Calculated properties

With r2SCAN+SOC, we obtain for TaSi₂ (Cmcm) (with the lattice vectors of HfSi₂) a calculated bandgap energy of 0.0 eV. Measurements on unstrained TaSi2 (P6222) find a band gap of 0 eV (a metal, no gap).
With MACE-MPA-0 (machine-learned potential), we obtain for Pb3Nb2O8 (R-3m) a volume of 17 Å³ per atom.
Calculations on TiAg₃ (P6₃/mmc) with PBEsol+DMFT yield a maximum PM-phase persistent d-shell moment of 0.968 μ_B, a maximum instantaneous local moment of a d shell of 1.890 μ_B and a quasiparticle mass enhancement of 1.743.
With r2SCAN, we obtain for Ir₃RhCu (Cm) an average nearest-neighbor distance around Ir (CN = 12) of 2.682 Å and an average nearest-neighbor distance around Rh (CN = 12) of 2.684 Å.
With HSE06, we obtain for WSnS₂Se₂ (P3̄m1) (remark: doubtful: it includes the strain energy of another functional's geometry) a formation energy per atom of -0.3 eV/atom.
With PBEsol, we obtain for Lu₂Mn₃NiGe₄ (C222) a ΔE_mix vs. I4/mmm LuMn₂Ge₂ and I4/mmm LuNi₂Ge₂ of 25.66 meV per atom, a Poisson's ratio νH in the Hill approximation of 0.302, a polycrystalline longitudinal elastic wave velocity vl of 4.788 km/s, a transverse acoustic velocity vT in polycrystalline form of 2.551 km/s and a Debye characteristic temperature from elastic data of 340.2 K.
Calculations on YAgSe₂ (P3̄m1) with r2SCAN yield a unit-cell edge length a of 4.076 Å, a cell length c of 6.703 Å, a crystallographic density Dx of 6.108 g/cm³ and a nearest-neighbor distance averaged over all atoms of 2.881 Å. When YAgSe2 (orthorhombic, AgErSe2 type, P212121) is measured, the density is 5.79 g/cm³ (X-ray density).
Calculations on ordered ZrAgGa₀.₅Al₀.₅ (P6̄m2) with MACE-MPA-0 (machine-learned potential) yield an elastic stiffness c44 of 57.90 GPa, a Poisson's ratio νH in the Hill approximation of 0.263, a polycrystalline longitudinal elastic wave velocity vl of 4.915 km/s, a transverse acoustic velocity vT in polycrystalline form of 2.789 km/s and a Debye characteristic temperature from elastic data of 348.1 K.
With r2SCAN, we obtain for CaGeO₃ perovskite (Pnma) (-1.5% equibiaxial strain in (100)) a unit-cell edge length a of 5.344 Å, a unit-cell parameter b of 7.337 Å, a cell length c of 5.182 Å, a crystallographic density Dx of 5.254 g/cm³, a nearest-neighbor distance averaged over all atoms of 1.966 Å and a shortest Ca–neighbor distance in the first coordination shell of 2.299 Å. Experimentally, CaGeO3 (orthorhombic GdFeO3-type perovskite, Pnma) has a = 5.261, b = 5.27, c = 7.447 Å (single crystal, 300 K, Pbnm setting, single-crystal X-ray diffraction, on the paper's own axes). Experimentally, unstrained CaGeO3 (perovskite, Pnma) has a density of 5.17 g/cm³.
With OFR2, we obtain for MgScCo₄ (F4̄3m) a calculated bandgap energy of 0.0 eV.
With rigid-ion Morse (force field), we obtain for ZrTiGe2O8 (Immm) (at 5 GPa) (remark: without LO-TO splitting) a maximum zone-center phonon frequency (no LO-TO splitting) of 1036 cm^-1.
With PET-OMat-S (machine-learned potential), we obtain for CaMgSi2P4 (I-4) a volume of 21 Å³ per atom.
With HSE06, we obtain for HgPbS2 (P-4m2) (at 2 GPa) a unit-cell edge length a of 4.332 Å, a cell length c of 6.277 Å, a crystallographic density Dx of 6.653 g/cm³, a nearest-neighbor distance averaged over all atoms of 2.617 Å, a shortest S–neighbor distance in the first coordination shell of 2.555 Å and a d_max from S to its first coordination shell of 2.806 Å.
With r2SCAN+D3(BJ), we obtain for Sc₂ZnHfO₆ (R3) a minimum optical phonon frequency ω_min at the Γ point (imaginary modes negative) of 114.9 cm^-1, an ε∞ (isotropic average) of 4.359, a static refractive index n(0) averaged over directions of 2.088 and a ne − no of -0.074.
Calculations on CuPt (P4/mmm) with r2SCAN yield a minimum optical phonon frequency ω_min at the Γ point (imaginary modes negative) of 161.5 cm^-1.
Calculations on ordered HgS₀.₂₅Te₀.₇₅ (C2/m) (with the lattice vectors of Sn₄STe₃) with HSE06 yield a calculated bandgap energy of 0.0 eV.